{"formula": "ZrAs", "sg": "P6₃/mmc", "case": "started as wurtzite", "xc": "r2SCAN meta-GGA", "remark": "doubtful: it includes the strain energy of another functional's geometry", "relative energy E_rel (reference: P63/mmc structure) [meV/atom]": 301.9}
{"formula": "KYHf₂O₆", "sg": "Fm-3m", "case": "on the lattice of KLaHf2O6", "xc": "r2SCAN meta-GGA", "theoretical energy band gap [eV]": 3.03}
{"formula": "TiFe₂Co₂Ni₇", "sg": "P-4m2", "case": "on the lattice of MnFe2Co2Ni7", "xc": "DFT-LDA", "magnetic moment [μB per atom]": 0.85}
{"formula": "MnGa2O4", "sg": "Fd-3m", "xc": "DFT (PBE)", "remark": "doubtful", "harmonic average of the effective mass of holes over crystal directions [m0]": 3.678}
{"formula": "WSeS", "sg": "P-3m1", "xc": "r²SCAN+D3(BJ)", "theoretical lowest direct band-gap energy E_dir [eV]": 0.957, "lab value": "WSeS (alloy, P63/mmc): optical gap = 1.77 eV (1 layer, micro-photoluminescence peak)"}
{"formula": "AlNiCu", "sg": "I4mm", "xc": "MACE-MPA-0 (machine-learned potential)", "single-crystal elastic constant C44 [GPa]": 101.8, "Poisson's ratio from the Hill-averaged bulk and shear moduli": 0.381}
{"formula": "K3SbTe4", "sg": "R3c", "xc": "DFT (PBE)", "volume per atom [A^3/atom]": 40.7}
{"formula": "ZrSiC₂", "sg": "P3m1", "xc": "DFT (PBE)", "remark": "doubtful", "harmonic average of the effective mass of holes over crystal directions [m0]": 0.357}
{"formula": "ZrSSe", "sg": "R3m", "case": "on the lattice of SnSSe", "xc": "PET-OMat-S (machine-learned potential)", "compression modulus [GPa]": 34}
{"formula": "ZnSiN2", "sg": "P3m1", "case": "+1% uniaxial strain along [0001], other dimensions held", "xc": "DFT (PBEsol)", "theoretical energy band gap [eV]": 0.67}
{"formula": "YAl3O6", "sg": "Pm", "xc": "DFT (PBE)", "crystal density [g/cm3]": 3.930, "nearest-neighbor distance averaged over all atoms [Å]": 1.859, "a [Å]": 4.886, "b-axis lattice constant [Å]": 3.052, "unit cell dimension c [Å]": 7.533, "lattice parameter β (conventional cell) [deg]": 90.22}
{"formula": "CdSiAs₂", "sg": "I-42d", "case": "on the lattice of ZnSiAs2", "xc": "DFT (PBE)", "harmonic average of the effective mass of holes over crystal directions [m0]": 0.166}
{"formula": "CsCl-type ScRu", "case": "at 8 GPa", "xc": "DFT (PBEsol)", "theoretical energy band gap [eV]": 0.00}
{"formula": "SrSnHf2O6", "sg": "P4/mmm", "case": "at 4 GPa", "xc": "HSE06@PBE", "theoretical energy band gap [eV]": 4.16}
{"formula": "Mg2AsO5", "sg": "Pnnm", "case": "-3% uniaxial strain along [010]", "xc": "DFT (PBEsol)", "total energy per atom referenced to zero strain [meV/atom]": 2.997, "uniaxial normal stress (compression negative) [GPa]": -2.134}
{"formula": "NbPI", "sg": "P-6m2", "case": "at 1 GPa", "xc": "optB88-vdW", "N(E) within ~0.2 eV of EF [states/eV per atom]": 0.656}
{"formula": "HfZrN₂", "sg": "P4/mmm", "case": "+2% uniaxial strain along [100]", "xc": "DFT (PBEsol)", "remark": "without LO-TO splitting", "ω_max(Γ) [cm⁻¹]": 524}
{"formula": "WMoS₃Te", "sg": "P3m1", "case": "+1.5% shear strain between [1-100] and [0001]", "xc": "PBE+D3(BJ)", "nearest-neighbor distance averaged over all atoms [Å]": 2.460, "shortest Mo–X distance (X in the first shell) [Å]": 2.396, "longest Mo–neighbour distance in the first coordination sphere [Å]": 2.702}
{"formula": "WMoO₆", "sg": "Cmcm", "case": "-4.5% biaxial strain in the (001) plane", "xc": "DFT (PBEsol)", "a [Å]": 7.173, "b-axis lattice constant [Å]": 7.586, "unit cell dimension c [Å]": 7.587, "crystal density [g/cm3]": 6.047, "nearest-neighbor distance averaged over all atoms [Å]": 1.786, "longest Mo–neighbour distance in the first coordination sphere [Å]": 1.917}
{"formula": "jacutingaite (Pt₂HgSe₃)", "xc": "DFT (PBE)", "N(E) within ~0.4 eV of EF [states/eV per atom]": 0.154}
{"formula": "6H-SiC", "sg": "P63mc", "case": "+1% uniaxial strain along [11-20], other dimensions held", "xc": "DFT (PBE)", "theoretical energy band gap [eV]": 1.95, "lab value": "unstrained SiC (6H, P63mc): band gap = 3.0 eV (300 K)"}
{"formula": "HfMoS₄", "sg": "P-4m2", "xc": "PET-OMat-S (machine-learned potential)", "remark": "without LO-TO splitting", "ω_max(Γ) [cm⁻¹]": 370}
{"formula": "InAlS₃", "sg": "R-3", "xc": "r2SCAN meta-GGA", "volume per atom [A^3/atom]": 19.6}
{"formula": "Si5Ge2Sn3", "sg": "R3m", "xc": "PET-OMAD-S (machine-learned potential)", "remark": "without LO-TO splitting", "ω_max(Γ) [cm⁻¹]": 465}